PET-OMat-S (machine-learned potential) gives CoNiSi2 (Pmc21) (-1% biaxial strain in the (001) plane) a V/N of 12 Å³/atom.
PBEsol predicts that monoclinic Mg₅Y (C2/m, no. 12) has a V/N of 24 Å³/atom.
r²SCAN+SOC gives monoclinic ZrNb₄ (C2/m, no. 12) a V/N of 19 Å³/atom.
MACE-MPA-0+D3(BJ) (machine-learned potential) gives triclinic ordered InTe₀.₂₅Se₀.₂₅S₀.₅ (P1, no. 1) (Cm ordering, 60% unlike pairs) a V/N of 30 Å³/atom.
r2SCAN predicts that tetragonal Y₁₂AlSn₃ (P4/mmm, no. 123) has a V/N of 28 Å³/atom.
PBEsol predicts that orthorhombic Ru₂PdNi₃GeSi₂ (Ama2, no. 40) (pressurized to 3 GPa) has a V/N of 12 Å³/atom.
MACE-MPA-0 (machine-learned potential) predicts that orthorhombic Mo₃RuCN (Imm2, no. 44) (under uniaxial strain of -0.5% in the [100] direction) has a V/N of 12 Å³/atom.
EAM (force field) gives tetragonal CoPt₃Ni₄ (P4/mmm, no. 123) a V/N of 12 Å³/atom.
PBEsol gives trigonal KTlBiH (P3m1, no. 156) a V/N of 29 Å³/atom.
PET-OMat-S (machine-learned potential) gives monoclinic InB₃P₃As (Cm, no. 8) (ε_biax = -1% in the (001) plane) a V/N of 15 Å³/atom.
PBEsol gives cubic Zr₃Ge (Pm3̄n, no. 223) a V/N of 20 Å³/atom.
vdW-DF3-opt2 gives tetragonal Mg₂CuAlTe₄ (I4̄2m, no. 121) a V/N of 31 Å³/atom.
PET-OMat-S (machine-learned potential) predicts that cubic SrNbF₆ (Fm3̄m, no. 225) (under uniaxial strain of -1.2% in the [110] direction) has a V/N of 22 Å³/atom.
rev-vdW-DF2 predicts that trigonal SnF₂O₃S₂ (P3₁21, no. 152) has a V/N of 16 Å³/atom.
WC gives trigonal Pt₂Ni (P3̄m1, no. 164) a V/N of 14 Å³/atom.
HSE06 gives monoclinic ordered CrTa₀.₅Nb₀.₅C₂ (P2/m, no. 10) a V/N of 10 Å³/atom.
BEEF-vdW gives SrAuPb2Ge (I4mm) a V/N of 30 Å³/atom.
r2SCAN gives orthorhombic PtHg₄Cu₃ (Pmmm, no. 47) a V/N of 17 Å³/atom.
PBEsol gives SrGeSb2O8 (C2/m) a V/N of 14 Å³/atom.
BEEF-vdW gives tetragonal Ta₈Ru₃Cd (P4/mmm, no. 123) a V/N of 17 Å³/atom.
PBEsol gives orthorhombic MnFe₃PtNi (Pmm2, no. 25) (pressurized to 2.5 GPa) (remark: doubtful) a V/N of 12 Å³/atom.
r2SCAN predicts that rhombohedral NaRuO₃ (R3̄c, no. 167) (remark: not the ground state) has a V/N of 11 Å³/atom.
LAK gives cubic Pd₃Al (Pm3̄m, no. 221) a V/N of 16 Å³/atom.
HSE06 gives tetragonal Zn₂HgS₂Te (I4̄m2, no. 119) (pressurized to 1.5 GPa) a V/N of 24 Å³/atom.
PBEsol predicts that BaAu3Ge (I4mm) has a V/N of 23 Å³/atom.
r²SCAN+D4 gives trigonal Cd₃Be₅S₄Se₄ (P3m1, no. 156) (pressurized to 12 GPa) a V/N of 17 Å³/atom.
LDA predicts that cubic TiRuRhAl (F4̄3m, no. 216) (ε_biax = -2.4% in the (110) plane) has a V/N of 13 Å³/atom.
HSE06 predicts that tetragonal CdSnZn₂Te₄ (I4̄, no. 82) has a V/N of 34 Å³/atom.
Measurements on C4H8N3O4P (P1) find a volume of 9.61 Å³/atom (293 K, diffraction). r²SCAN+D3(BJ) predicts that triclinic C₄H₈N₃O₄P (P1, no. 1) has a V/N of 9 Å³/atom.
HSE06 gives tetragonal ordered Sc₀.₆Al₀.₄N (I4̄m2, no. 119) a V/N of 13 Å³/atom.
r2SCAN gives cubic Cs₃SO₄Cl (P4̄3m, no. 215) a V/N of 28 Å³/atom.
r2SCAN predicts that HgIn4P4Te (R3m) has a V/N of 27 Å³/atom.